Formula, Symmetry, System, Functional, Remark, Result, experiment
AsSe4V, P-6m2, on the lattice of SbVSe4, DFT (LDA), -, density of states N(E) averaged over approximately E_F ± 0.2 eV 0.504 states/eV per atom; spin polarisation near the Fermi level -26.09 %; maximum local spin moment 0.857 μB, -
NbMoN2, P-3m1, -2.4% biaxial strain in the (10-10) plane, DFT-PBE, -, mean atomic volume 10.2 Å3/atom, -
rock salt SSr, -, +2% uniaxial strain along [001], WC, without LO-TO splitting, top zone-centre optical mode 197 1/cm, unstrained SSr (Fm-3m): zone-centre TO phonon 185 cm⁻¹
Pb2ZrTiO6, P4/mmm, -, DFT-PBE, doubtful, conduction-band effective mass 0.80 m_e, -
Mg2SiGeN4, Pc, "+1.5% biaxial strain in the (010) plane, other dimensions held", HSE06@PBE, -, calculated lowest direct band-gap energy E_dir 4.796 eV, -
O8Ti3V, P2/m, -, DFT-r2SCAN, -, total magnetic moment per atom 0.08 Bohr magnetons per atom, -
ordered Ge1.5Sn1.5N4, R-3m, -1% biaxial strain in the (11-20) plane, DFT-PBEsol, -, calculated lowest direct band-gap energy E_dir 0.550 eV, -
ordered In0.25Ga0.25Al0.5Sb, P-4m2, -, DFT-PBE, -, ΔH_f -0.15 eV/atom, -
BaCl2, Pnma, -0.75% biaxial strain in the (100) plane, DFT-PBEsol, -, conduction-band effective mass 0.69 m_e, -
Al2Ga2Ni7, P-6m2, -1% biaxial strain in the (0001) plane, DFT-PBE, -, strain component in the direction normal to (0001) 0.503 %, -
cubic O3SnTi, Pm-3m, -, DFT-PBEsol, -, harmonic mean of the directional hole effective masses 0.335 m_e, -
HfS6SnZr, P3m1, +1% biaxial strain in the (0001) plane, PBE+D3(BJ), -, conduction-band effective mass 0.57 m_e, -
Al2BiLaO6, P4/nbm, -, MACE-MPA-0 (machine-learned potential), -, maximum zone-centre vibrational frequency of the computational cell 711.2 1/cm; energy relative to the ordered I-42m structure 1.105 meV/atom, -
TaNb5N6, P3m1, -, MACE-MPA-0 (machine-learned potential), -, mean atomic volume 12.9 Å3/atom, -
ordered Hf0.25Zr0.75O2, P-4m2, +2.4% uniaxial strain along [001], HSE06@PBE, -, calculated VBM–CBM gap 6.21 eV, -
BeCd4Te8Zn3, Pm, -1% biaxial strain in the (100) plane, DFT (LDA), -, conduction-band effective mass 0.10 m_e, -
Cu7GeSi, P3m1, -, DFT-PBE, -, mean atomic volume 12.5 Å3/atom, -
KO6TaTi2, P4mm, at 15 GPa, DFT-r2SCAN, not the ground state, mean atomic volume 11.4 Å3/atom, -
Ag3AuIn3Sb, Pmm2, -, DFT-r2SCAN, -, density of states N(E) averaged over approximately E_F ± 0.2 eV 0.324 states/eV per atom, -
Ge3O8Ti, C2/m, -, DFT-PBE, -, harmonic mean of the directional hole effective masses 1.438 m_e, -
As2CCa2Sc2, P-6m2, +3.6% uniaxial strain along [0001], RPBE, -, mean atomic volume 24.5 Å3/atom, -
Ba2SnTiO6, P4mm, +1.5% shear strain between [001] and [100], HSE03, -, calculated lowest direct band-gap energy E_dir 4.350 eV, -
LaPb3, Pm-3m, -, DFT-r2SCAN, -, mean atomic volume 30.2 Å3/atom, volume 29.52 Å³/atom (diffraction)
ordered Cd0.4Hg0.4Zn0.2Te, R3m, +1.5% biaxial strain in the (0001) plane, MACE-MPA-0 (machine-learned potential), -, mean atomic volume 36.2 Å3/atom, -